{"formula": "PAsO4", "sg": "Pnma", "case": "-3% biaxial strain in the (100) plane", "xc": "rev-vdW-DF2", "volume [Å^3/atom]": 12.2, "experiment": "unstrained PAsO4 (Pnma): volume = 12.71 Å³/atom (diffraction)"}